Simulation summary

Formula; Functional; Average volume per atom [A^3/atom]; experiment
δ-AuSn; PBE+D3(BJ); 23; volume = 22.35 Å³/atom (diffraction)